First-principles data

At the r2SCAN+U level, BaCuFeLaO5 (Pmmm) shows a theoretical density of 6.59 g/cm3 and an energy above the convex hull of competing phases of 34 meV per atom.
At the r²SCAN level, pyrite-type MgTe2 shows a volume per atom of 30 Å³/atom. Experiment gives it a volume of 28.89 Å³/atom (diffraction).
According to r²SCAN, BaHg2F6 (I4/mmm) has a theoretical density of 7.57 g/cm3, an energy above the convex hull of competing phases of 41 meV per atom and a cohesive energy of the solid of 3.34 eV per atom.
At the r2SCAN+rVV10 level, AuK3S2 (Ibam) shows a formation energy of -1.0 eV per atom.
According to GGA-PBE, KMnGa2As (P4/nmm) has a magnetic moment of 0.0 μB per atom.
According to GGA-PBE, NO2PrTi (Pna2_1) has a theoretical density of 6.27 g/cm3 and an energy above the convex hull of competing phases of 39 meV per atom.
At the r²SCAN level, H7KTc (I4/mmm) shows a magnetic moment of 0.0 μB per atom.
At the PBEsol+DMFT at 600 K level, LaMnO4Sr (I4mm) (double counting: following, kelvin: 600) shows a share of the density of states projected onto magnetic ions at the poorer edge of that gap of 61 %.
At the r²SCAN level, Bi2CdEu (I4/mmm) shows a maximum local magnetic moment of 6.91 Bohr magnetons, a saturation magnetization of 0.00 T, an abs(P(EF)) of 0.0 % and an energy by which FM order is favored over the best competing order of -10 meV per magnetic atom.
According to r²SCAN, BNi3U2 (P6_3/mmc) has a volume per atom of 13 Å³/atom.
According to HSE06, AsIr2PS2 (P2_1) has a calculated bandgap of 2.5 eV.
At the r2SCAN with spin-orbit coupling level, MgZn3Te4 (I-42m) shows an overall single-axis fraction of the CBM spin texture (r2SCAN) of 50 % and a valley splitting energy at the top of the valence band with the r2SCAN meta-GGA of 0.000 meV.